Q: What does hybrid DFT (HSE06) give for Ta2Si (I4/mcm) (+1.5% biaxial strain in the (001) plane)?
A: The softest optical mode frequency at q = 0 (negative if unstable) is 115.0 cm^-1.

Q: What does DFT (PBEsol) give for IrZr₂ (I4/mcm) (+3% shear deformation between [100] and [001])?
A: The softest optical mode frequency at q = 0 (negative if unstable) is 73.63 cm^-1.

Task: estimate the DFT (PBEsol) result for CaNiGeSi2 (I4mm).
Answer: density of states within about 0.2 eV of the Fermi energy 0.278 states/eV per atom, arithmetic mean of the Voigt and Reuss shear moduli 50.74 GPa, VRH-averaged elastic modulus E 130.1 GPa, elastic constant C11 149.3 GPa, elastic constant C12 69.45 GPa and elastic constant C13 71.51 GPa

Task: estimate the vdW-DF2 result for Cu₃Li (Pm3̄m) (+2.4% shear deformation between [110] and [001]).
Answer: density of states within about 0.2 eV of the Fermi energy 0.361 states/eV per atom, total energy per atom referenced to zero strain 1.026 meV/atom and shear stress 0.975 GPa

Q: What does PBEsol+SOC give for AlAuF₆ (R3̄) (fixed CuAlF₆ cell) (remark: doubtful: a missing or small moment may come from starting with too little spin, or none)?
A: The density of states within about 0.2 eV of the Fermi energy is 1.328 states/eV per atom.

Task: estimate the DFT (r2SCAN) result for Se₂TlY (P6₃/mmc).
Answer: electron band mass 0.42 m₀

Task: estimate the DFT (PBEsol) result for Mo2RuNi (P4/mmm).
Answer: E_form -0.03 eV per atom

Q: What does HISS give for MoPt2-type CrNi₂?
A: The average volume per atom is 10.3 Å^3/atom.

Task: estimate the SCAN result for Bi₂PS₃Sc₆ (C2/m) (remark: doubtful: it includes the strain energy of another functional's geometry).
Answer: E_form -1.54 eV per atom

Q: What does r²SCAN+D3(BJ) give for Na3PS4 (Pmn21)?
A: The calculated VBM–CBM gap is 3.27 eV.
Measurements on Na3PS4 (P-421c) find a band gap of 4.05 eV (powder, UV-vis diffuse reflectance).

Task: estimate the hybrid DFT (HSE06) result for Ga₄In₂La₂PdPt (C222).
Answer: average volume per atom 21.0 Å^3/atom

Q: What does DFT (r2SCAN) give for Al₄FeMn₃ (P4/mmm)?
A: The density of states within about 0.2 eV of the Fermi energy is 0.615 states/eV per atom, the DOS spin polarization near E_F is -41.16 % and the highest spin magnetic moment among all atomic sites is 2.946 μ_B.

Q: What does DFT (PBEsol) give for Be2CdZnTe4 (P3m1) (remark: without LO-TO splitting)?
A: The highest optical phonon frequency at Γ is 480 cm^-1.

Q: What does PET-OMat-S (machine-learned potential) give for Pb₃Si₁₁ (I4̄m2)?
A: The elastic constant C44 is 43.16 GPa, the ν (Hill average) is 0.273, the polycrystalline longitudinal elastic wave velocity v_l is 4.870 km/s, the polycrystalline shear wave velocity is 2.723 km/s and the Debye temperature from elastic wave velocities is 311.8 K.

Q: What does hybrid DFT (HSE06) give for AlO₂SY (P4mm)?
A: The electron band mass is 0.44 m₀.

Task: estimate the hybrid DFT (HSE06) result for CsI₃V (P6₃/mmc) (remark: not the ground state).
Answer: total magnetic moment per atom 0.60 μ_B/atom

Q: What does MACE-MPA-0 (machine-learned potential) give for B₂BaMgO₆Sr (Cm)?
A: The average volume per atom is 12.6 Å^3/atom.

Q: What does hybrid DFT (HSE06) give for AlLuO₃ (R32)?
A: The calculated VBM–CBM gap is 6.01 eV.

Task: estimate the LAK result for AlHgSeTe₃Tl (P1) (remark: doubtful: it includes the strain energy of another functional's geometry).
Answer: E_form -0.26 eV per atom

Q: What does HISS give for Ba₃S₇Ti₂ (I4/mmm) (remark: doubtful)?
A: The calculated VBM–CBM gap is 0.95 eV.

Task: estimate the MS-B86bl result for BaHfO₆PbZr (Cm).
Answer: E_form -2.83 eV per atom

Q: What does DFT (r2SCAN) give for In₃S₂Sc₂Te₄Y (C2)?
A: The E_form is -1.22 eV per atom.

Q: What does DFT (PBEsol) give for AlIn₂O₉Y₃ (Cc) (remark: doubtful)?
A: The harmonic average of the effective mass of holes over crystal directions is 2.525 m₀.

Task: estimate the GW (G0W0@HSE06) result for wurtzite ZnSe (P63mc) (+1% biaxial strain in the (11-20) plane).
Answer: calculated VBM–CBM gap 2.84 eV
Experiment gives unstrained ZnSe (wurtzite, P63mc) a band gap of 2.8 eV (300 K, direct).